Formula & Symmetry & Case & Functional & Remark & Result & experiment \\
\hline
SnCu$_5$ & R32 & - & HSE06 & without LO-TO splitting & highest zone-center phonon frequency 218 cm⁻¹ & - \\
WPt3 & Pm-3m & on the lattice of WNi3 & r²SCAN & - & density of states within about 0.2 eV of the Fermi level 1.062 states/eV per atom; mean Fermi velocity 4.222 10⁵ m/s & - \\
HfCuInSe$_3$ & Cmcm & - & PBEsol & - & formation energy -0.8 eV per atom & - \\
AuPS2 & Pm & - & r2SCAN+D4 & - & formation energy -0.2 eV per atom & - \\
MgCN2 & R-3m & +1.5% shear strain between [11-20] and [1-100] & PBEsol & without LO-TO splitting & highest zone-center phonon frequency 2118 cm⁻¹ & - \\
NiMo$_2$Ti$_3$ & P4/mmm & - & PBEsol & - & volume 15 Å³ per atom & - \\
CuGeSbTe & R3m & on the lattice of CuGeAsTe & PBEsol & without LO-TO splitting & highest zone-center phonon frequency 265 cm⁻¹ & - \\
Cu$_2$YLaO$_4$ & P$\bar{3}$m1 & - & SevenNet-0 (machine-learned potential) & - & elastic constant C44 10.76 GPa; Poisson's ratio (Hill average) 0.391 & - \\
Al$_4$Ga$_2$Sb$_3$As$_3$ & Pmm2 & - & PET-OMAD-S+D3(BJ) (machine-learned potential) & - & lowest optical phonon at the zone centre (negative if imaginary) 43.93 cm⁻¹ & - \\
TiAg$_2$CaS$_4$ & I$\bar{4}$ & - & r²SCAN & - & mean electron effective mass 1.06 electron masses & - \\
CsHS & P2$_1$/m & +1% equibiaxial strain in (010), other strain components zero & DD-RSH-CAM & - & theoretical band gap 6.0 eV & - \\
3R-NbSe2 & R3m & -0.5% biaxial strain in the (0001) plane & HSE12s & - & density of states within about 0.2 eV of the Fermi level 0.755 states/eV per atom; mean Fermi velocity 2.820 10⁵ m/s & - \\
ZnPt$_2$ScSr & I$\bar{4}$m2 & - & PBEsol & - & elastic constant C33 156.6 GPa; elastic constant C44 30.49 GPa; Drude plasma energy (mean over directions) 3.788 eV; Drude plasma energy (in the basal plane) 3.489 eV; Drude plasma energy (along c) 4.325 eV; resistivity times mean free path, ρλ (mean over directions) 19.04 10⁻¹⁶ Ω m² & - \\
Rb2SrMgBi2 & P-4m2 & - & AM05 & - & formation energy -0.5 eV per atom & - \\
Zn$_3$Pd$_3$Mg$_5$Lu & Imm2 & - & vdW-DF-cx & - & density of states within about 0.4 eV of the Fermi level 0.376 states/eV per atom & - \\
SnMn$_2$Se$_4$ & Cmmm & in the unit cell of Mn$_2$SnS$_4$ & HSE06 & - & net magnetic moment 0.0 μB per atom & - \\
MnRh2 & C2/m & - & PBEsol & not the ground state & lowest optical phonon at the zone centre (negative if imaginary) 127.5 cm⁻¹ & - \\
LuLaS$_2$ & P4/mmm & - & MACE-MPA-0 (machine-learned potential) & - & shear modulus (Hill average) 43.17 GPa; Young's modulus (Hill average) 111.9 GPa; elastic constant C11 147.7 GPa; elastic constant C12 100.3 GPa; elastic constant C13 28.87 GPa; elastic constant C33 210.6 GPa & - \\
Al$_5$AsSb$_4$ & Imm2 & at 2 gigapascals & PET-MAD-S 1.6 (machine-learned potential) & - & volume 27 Å³ per atom & - \\
Ba$_2$N$_2$Te & C2/m & - & WC & - & volume 27 Å³ per atom & - \\
W$_2$ZnSrO$_8$ & I$\bar{4}$ & - & LDA & doubtful: it includes the strain energy of another functional's geometry & formation energy -2.5 eV per atom & - \\
YSc2InN & P4/mmm & - & PBEsol & - & lowest optical phonon at the zone centre (negative if imaginary) 113.1 cm⁻¹ & - \\
PdFe$_4$Hf & F$\bar{4}$3m & - & MACE-MPA-0 (machine-learned potential) & without LO-TO splitting & highest zone-center phonon frequency 247 cm⁻¹ & - \\
InPdRuCd & F$\bar{4}$3m & - & HSE06 & - & volume 17 Å³ per atom & - \\
B$_3$N$_2$As & I$\bar{4}$m2 & uniaxial strain ε = +2.25% along [110] & r²SCAN & doubtful: two programs disagree under PBEsol & lattice thermal conductivity across the c axis at 300 K 84.64 W/(m K) & - \\
Fe$_2$Sr$_2$OS$_2$Cl$_2$ & I4/mmm & - & r²SCAN & - & volume 19 Å³ per atom & - \\
tiemannite (HgSe) & - & uniaxial strain ε = -0.5% along [111] & PBEsol & - & volume 29 Å³ per atom & unstrained HgSe (F-43m): volume 28.15 Å³/atom (diffraction) \\
3R-MoS2 & R3m & +2% uniaxial strain along [1-100] & HSE06+D3 & - & mean transverse strain -0.428 % & - \\
3R-NbS2 & R3m & - & r2SCAN+D3(BJ) & - & volume 19 Å³ per atom & - \\
SnSi$_6$C & P$\bar{4}$2m & - & MACE-MPA-0 (machine-learned potential) & - & shear modulus (Hill average) 26.12 GPa; Young's modulus (Hill average) 70.10 GPa; elastic constant C11 106.9 GPa; elastic constant C12 71.18 GPa; elastic constant C13 58.86 GPa; elastic constant C33 84.70 GPa & - \\
SnRuMg & Pmmm & - & LDA & without LO-TO splitting & highest zone-center phonon frequency 316 cm⁻¹ & - \\
Zn$_2$Mg$_2$S$_3$Te & Cmmm & - & HSE06 & - & bulk modulus 76 GPa & - \\